Calculated properties

Crystal & Symmetry & Functional & Result & experiment \\
\hline
half-Heusler LiBeN & - & DFT-HSE06 & calculated energy band gap 3.96 eV & - \\
LBO (LiB$_3$O$_5$) & Pna2$_1$, no. 33 & G0W0@r²SCAN & calculated smallest vertical QP gap minus fundamental QP gap (G₀W₀ without e–h interaction) 0.00 eV & - \\
aphthitalite (tripotassium sodium disulfate) & - & DFT-PBE & mean atomic volume 15.4 A^3/atom & volume = 14.59 Å³/atom (diffraction) \\
Cs$_3$Sc$_2$Br$_9$ & P$\bar{3}$m1, no. 164 & DD-r²SCANH with spin-orbit coupling & excess of the smallest direct bandgap over the fundamental bandgap at the DD-r2SCANH level 0.12 eV & - \\
UHf$_2$ZrN$_4$ & R$\bar{3}$m, no. 166 & DFT-r2SCAN & formation enthalpy -1.86 eV/atom & - \\
Be2ZrN2 & P63/mmc & DFT-r2SCAN & theoretical density 5.29 g/cc; ΔE vs. competing phases 145 meV atom⁻¹; cohesive energy of the solid 5.83 eV/atom & - \\
Tb$_2$PdSi$_3$ & Fmmm, no. 69 & DFT-PBE & mean atomic volume 19.7 A^3/atom & - \\
K$_6$BiH$_2$Br & Pmn2$_1$, no. 31 & DFT-r2SCAN & clamped-ion permittivity ε$_∞$ computed with the r2SCAN functional 4.25 & - \\